Calculated properties

Task: estimate the PBE+D3(BJ) result for WSSe (P3̄m1) (-2.4% uniaxial deformation along [11̄00]).
Answer: theoretical minimum direct band gap 1.842 eV
Measurements on WSSe (alloy, P63/mmc) find an optical gap of 1.77 eV (1 layer, micro-photoluminescence peak).

Q: What does PBE+D3(BJ) give for YAuH2F2 (R3m) (remark: doubtful: the gap is so narrow that the bands may be crossed or inverted)?
A: The theoretical minimum direct band gap is 0.217 eV.

Q: What does PBE0@PBE give for Li₂TaNbO₆ (R3)?
A: The theoretical minimum direct band gap is 6.753 eV.

Q: What does HSE06@PBE give for BeZnO₂ (Pmn2₁) ((001) in-plane biaxial strain of -3%)?
A: The theoretical minimum direct band gap is 4.139 eV.

Q: What does SCAN give for an isolated sheet of ZrSSe?
A: The theoretical minimum direct band gap is 1.269 eV.

Task: estimate the HSE06@PBE result for SiAsCl (Ima2) (at 1 GPa).
Answer: theoretical minimum direct band gap 1.652 eV

Q: What does HSE06@PBE give for AlInGa₂O₆ (P3̄m1) ((101̄0) in-plane biaxial strain of +1.5%)?
A: The theoretical minimum direct band gap is 3.435 eV.

Q: What does HSEsol give for Ba₂ZrTiO₆ (P4mm) (biaxially strained by -3% in the (110) plane, cell otherwise fixed)?
A: The theoretical minimum direct band gap is 4.094 eV.

Task: estimate the GW (G0W0 from PBE) result for AsAlN₂ (P3m1).
Answer: theoretical minimum direct band gap 0.725 eV

Q: What does DFT-r2SCAN give for BiAlO₃ (P6₃/mmc) (using the YAlO₃ cell parameters)?
A: The theoretical minimum direct band gap is 1.995 eV.

Q: What does HSEsol give for Ti₃GeO₈ (Cm)?
A: The theoretical minimum direct band gap is 4.190 eV.

Q: What does WC give for Hf₂TiO₆ (I4/mmm) (at 8 GPa)?
A: The theoretical minimum direct band gap is 1.468 eV.

Q: What does PBE+D3(BJ)+SOC give for Li3AgC2O6 (C2/m) (at 12 GPa)?
A: The theoretical minimum direct band gap is 2.452 eV.

Q: What does GW (G0W0 from PBEsol) give for RuSe₂ (ruthenium diselenide) (Pnnm)?
A: The theoretical minimum direct band gap is 1.090 eV.

Task: estimate the optB88-vdW result for Sr₃SnI₈ (P3m1).
Answer: theoretical minimum direct band gap 2.138 eV

Q: What does r2SCAN+D4 give for Cd3S3O10 (P21) (on the lattice of Cd3Se3O10)?
A: The theoretical minimum direct band gap is 3.729 eV.